DFT results

crystal  symmetry  theory  result  expt.
Pr3CuN3  P4/mmm  r²SCAN+rVV10  volume 17.0 Å³ per atom  -
elpasolite K₂NaScF₆  -  HSE06  computed band gap 9.20 eV  -
corundum-type Mg₄Ta₂O₉  -  HSE06  volume 10.8 Å³ per atom  volume 10.82 Å³/atom (diffraction)
In₄Se₃  Pnnm, No. 58  r²SCAN+rVV10  lattice thermal conductivity along a at 300 K by the Boltzmann equation in r2SCAN 0.66 W/(m K); lattice thermal conductivity along b at 300 K by the Boltzmann equation in r2SCAN 0.56 W/(m K); lattice thermal conductivity along c at 300 K by the Boltzmann equation in r2SCAN 1.20 W/(m K); free path beyond which half of the heat is carried at 300 K by the Boltzmann equation in r2SCAN 27.3 nm; mean lattice thermal conductivity with one isotope of each element at 300 K by the Boltzmann equation in r2SCAN 0.81 W/(m K); share of the heat-carrying phonons' scattering that is by four-phonon collisions at 300 K by the Boltzmann equation in r2SCAN 16.0 %  thermal conductivity 0.84 W/(m K) (polycrystal, 323 K, less the electrons' part, laser flash), thermal conductivity 1 W/(m K) (polycrystal, 298 K, spark plasma sintered, micron-sized grains)